First-principles data

Task: estimate the G0W0 with the Bethe-Salpeter equation (from r²SCAN) result for NaCl-type strontium monoxide (remark: estimated for the indirect exciton, with the direct one at 5.27 eV).
Answer: calculated optical gap by G0W0 and the Bethe-Salpeter equation 5.14 eV
As measured, it has a band gap of 6.1 eV (rocksalt, powder, O K-edge XES and XAS).

Q: What does r²SCAN give for LiBiSe₂ (R-3m)?
A: The net moment is 0.00 μB/atom.

Task: estimate the r²SCAN result for Ta₃Si (I-4).
Answer: density 14.09 g/cm³, energy above competing phases 27 meV/atom, cohesive energy 7.59 eV/atom and states at Fermi level 0.52 per eV per atom
When Ta3Si (PTi3 type, P42/n) is measured, the density is 14.11 g/cm³.

Task: estimate the r²SCAN result for gallium sesquioxide (P6₃/mmc).
Answer: net moment 0.00 μB/atom

Q: What does HSE give for Zn₇Si₃O₁₂Te (P-43n)?
A: The calculated least direct gap is 4.27 eV and the calculated band gap with spin-orbit coupling is 4.07 eV.

Task: estimate the G0W0 from r²SCAN (with r²SCAN's spin-orbit coupling added) result for ZnAl₂SnAs₄ (I-4).
Answer: calculated least direct gap by G0W0 with spin-orbit coupling 1.62 eV and calculated excess of the least direct gap over the band gap by G0W0 with spin-orbit coupling 0.00 eV

Q: What does r²SCAN give for the (100) surface of ScNiGa5 (P4/mmm) (no spin)?
A: The surface energy is 1.06 J/m2.

Task: estimate the r²SCAN result for Ca₂RuN₂ (I4/mmm).
Answer: energy of formation -0.71 eV/atom

Task: estimate the r²SCAN result for Rb₆OSeF₂ (R-3).
Answer: volume 34.6 Å³/atom

Q: What does r²SCAN+rVV10 give for Li₉B₆As (P6₃/mcm)?
A: The calculated band gap is 0.00 eV.

Task: estimate the r²SCAN result for a ScTaFe₄(20-21) slab (P-6m2).
Answer: surface energy 2.49 J/m2

Task: estimate the r²SCAN result for Zr6Nb2C7 (P4332).
Answer: net moment 0.00 μB/atom

Q: What does r²SCAN give for Tb₂FeSe₄ (Pnma)?
A: The energy of formation is -1.63 eV/atom.

Q: What does r²SCAN give for a B2 nickel beryllide(110) slab (no spin)?
A: The work function is 5.21 eV.

Task: estimate the r²SCAN result for CoPt (Cmcm).
Answer: shear modulus 84 GPa and Young's modulus 226 GPa
In experiments on CoPt (phase not stated), the Young's modulus is 196.13 GPa (tempered after quenching, partly ordered).

Task: estimate the r²SCAN result for TaNb (P4₂/mmc).
Answer: bulk modulus 186 GPa